Computed values

HfPtPd2, (100)-cut slab, approximately 10 Å in thickness, {110}-oriented with respect to the parent tetragonal axes; vdW-DF3-opt1; D(E) averaged from about 0.2 eV below to about 0.2 eV above EF: 0.384 states/eV per atom
(100) LaBi2Sb2 surface (No. 63), film thickness 9.0 Å; HSE06; D(E) averaged from about 0.2 eV below to about 0.2 eV above EF: 0.425 states/eV per atom
HfNb2C3 (P-3m1), Ta substituting for Nb, 1 in 8; r2SCAN+SOC; D(E) averaged from about 0.4 eV below to about 0.4 eV above EF: 0.287 states/eV per atom
La4PoTe3 (No. 221); HSE06; D(E) averaged from about 0.4 eV below to about 0.4 eV above EF: 0.548 states/eV per atom
HfTa3Nb2N6 (No. 156); r²SCAN; D(E) averaged from about 0.4 eV below to about 0.4 eV above EF: 0.205 states/eV per atom
Mg2Zn4S5Te (P3), neutral Zn-on-Mg antisite (4-fold site), 36-atom cell, from the pure elements; HSE06 (remark: doubtful: it includes the strain energy of another functional's geometry); E_f: 1.24 eV
(010) BaCaZn surface (No. 12), film thickness 4.4 Å; r²SCAN; D(E) averaged from about 0.2 eV below to about 0.2 eV above EF: 1.363 states/eV per atom
Y3Ag8 (No. 12); r²SCAN; minimum distance between any two atoms: 2.954 angstrom
ordered Hf0.25Zr0.75TiMnRu (No. 215); PBEsol; B0: 194 GPa
Pt10PbGeP2 (No. 139); BLYP (remark: doubtful: it includes the strain energy of another functional's geometry); enthalpy of mixing ΔH_mix from the P4/mmm end members Pt5PbP and Pt5GeP: 11.71 meV/atom
Ga2Al2NP3 (P3m1), neutral P-on-Ga antisite (next to 1 N), 32-atom cell; rSCAN; calculated largest energy gap near the Fermi level: 0.254 eV; calculated energy separation between the highest filled and lowest empty states: 0.000 eV
Pd4CuNiIn6 (I4/mmm); HSEsol; mean atomic volume: 16.4 Å3/atom
CdCl2 (R-3m); r2SCAN+D3(BJ); mean atomic volume: 24.7 Å3/atom; vs expt.: volume 24.94 Å³/atom (diffraction)
RhCu2Zn5 (No. 12), neutral Rh-on-Zn antisite (RhZn) (next to 4 Cu, 2 Rh and 6 Zn), 32-atom supercell, referenced to the pure elements; LDA (remark: doubtful: it includes the strain energy of another functional's geometry); E_f: 0.10 eV
ZrPdIn2, (001)-cut slab, about 10 Å thick, orientation given in the ordered crystal's axes, with aluminum in place of the outermost indium; PBEsol; D(E) averaged from about 0.2 eV below to about 0.2 eV above EF: 0.706 states/eV per atom
(010) Pd4CuIn surface (No. 12), film thickness 7.6 Å; LDA (remark: doubtful); D(E) averaged from about 0.2 eV below to about 0.2 eV above EF: 0.628 states/eV per atom
(10-10) Be3N2 surface (No. 194), film thickness 7.4 Å; r²SCAN; surface energy γ: 1.85 J m⁻²
TiNb2C (P63/mmc), (10-10) surface, 13.3 Å film; HSE06 (remark: doubtful: it includes the strain energy of another functional's geometry); surface energy γ: 2.69 J m⁻²
(110) ZrAuGa surface (No. 62), film thickness 6.9 Å; r2SCAN+D3(BJ); D(E) averaged from about 0.2 eV below to about 0.2 eV above EF: 0.569 states/eV per atom
(11-20) ordered Cd0.8Zn0.2S0.8Se0.2 surface (No. 160), film thickness 8.2 Å; r2SCAN+D4; ionisation energy: 6.20 eV
MnFe4Pt2Ni3 (No. 99), Cu on the Ni site (CuNi) (site 3 of 3), 6.67% Cu substitution; r2SCAN+rVV10; D(E) averaged from about 0.4 eV below to about 0.4 eV above EF: 0.652 states/eV per atom; spin polarization ratio near the Fermi energy: -57.72 %; net spin magnetic moment per cell: 94.52 μ_B; maximum atom-resolved spin moment: 3.715 μ_B
(10-10) PtB surface (No. 164), film thickness 8.0 Å; PBEsol; surface energy γ: 1.83 J m⁻²
rock-salt HfC (No. 225), Br on the C site (BrC), substituted fraction x = 1/16; vdW-DF3-opt1; D(E) averaged from about 0.4 eV below to about 0.4 eV above EF: 0.213 states/eV per atom
HfZrZn4 (F-43m), Ga substituting for Zn, 1 in 16; r²SCAN; ΔE_sub: -0.58 eV
(11-20) NaGdSe2 surface (No. 166), film thickness 6.2 Å; HSE06; maximum atom-resolved spin moment: 7.037 μ_B
Zr2RhAu6 (C2/m), (100) surface, 12.0 Å film; HSE12s; WF: 4.35 eV
HfPt4S2Se8, sheet; rev-vdW-DF2; ionisation energy: 5.47 eV
(110) TiPdZnAl surface (No. 216), film thickness 6.5 Å; MS-PBEl; WF: 4.32 eV
FePd3 (No. 12), Cd on the Pd site (CdPd) (site 3 of 3), substituted fraction x = 1/24; HSE06 (remark: doubtful: it includes the strain energy of another functional's geometry); ΔE_sub: -0.30 eV
Sr2MgGa3Al4 (C222); r2SCAN+D3(BJ); D(E) averaged from about 0.4 eV below to about 0.4 eV above EF: 0.234 states/eV per atom
SrPdIn4 (No. 11), Ni on the Pd site (NiPd), substituted fraction x = 1/4; optB88-vdW (remark: doubtful: it includes the strain energy of another functional's geometry); ΔE_sub: 0.91 eV
(0001) Mg2RuIn surface (No. 194), film thickness 8.3 Å; rev-vdW-DF2; calculated bandgap: 0.00 eV